compound	space group	case	method	remark	result	lab value
Cd₂InGa₃O₈	R3̄m, no. 166	+2.4% biaxial strain in the (0001) plane	HSE06@PBE	-	calculated band gap 2.73 eV	-
BaBiSe₂Br	I4mm, no. 107	-	DFT-PBE	-	density of states within about 0.2 eV of the Fermi level 0.255 states/eV per atom	-
Al₂PAs	P4̄m2, no. 115	-	DFT-HSE06	-	calculated smallest direct gap 2.176 eV	-
SnSi₃O₈	P3, no. 143	-	DFT-r2SCAN	doubtful	hole mass (harmonic mean over directions) 2.381 m_e	-
BaSrTiZrO₆	Pmmm, no. 47	-	DFT (LDA)	-	mean electron mass 0.57 m_e	-
PbO	Pmn2₁, no. 31	+0.8% biaxial strain in the (010) plane	DFT (LDA)	doubtful	energy relative to the unstrained cell 1.122 meV/atom; mean in-plane stress, positive in tension 1.219 GPa	-
HfWCN	P3m1, no. 156	+0.5% uniaxial strain along [0001]	DFT-PBEsol	-	density of states within about 0.2 eV of the Fermi level 0.376 states/eV per atom; mean Fermi velocity 3.591 10⁵ m/s; energy relative to the unstrained cell 0.575 meV/atom; uniaxial stress, positive in tension 3.700 GPa	-
β-Ga2O3	C2/m	+3% uniaxial strain along [010]	HSE06@PBE	-	calculated smallest direct gap 3.854 eV	unstrained Ga2O3 (β, C2/m): smallest direct gap 4.9 eV (ARPES)
MgMn₆Sn₆	P6/mmm, no. 191	-	RPBE	-	density of states within about 0.4 eV of the Fermi level 0.600 states/eV per atom; spin polarisation near the Fermi level -23.19 %; largest spin moment on one atom 2.533 μB	ordered moment 2.32 μB (powder, for Mn, 2 K, neutron diffraction)
WMoS₂Se₂	P3m1, no. 156	+1.2% shear strain between [11-20] and [0001]	PBE+D3(BJ)	-	calculated band gap 0.61 eV	WMoS2Se2 (alloy, P63/mmc): optical gap 1.74 eV (nanostructure, UV-Vis absorbance)
Mg₂STe	P3m1, no. 156	-	GW (G0W0@PBE)	-	calculated smallest direct gap 2.692 eV	-
TaW₃	P2/m, no. 10	-	EAM (force field)	-	volume 16.3 Å³/atom	-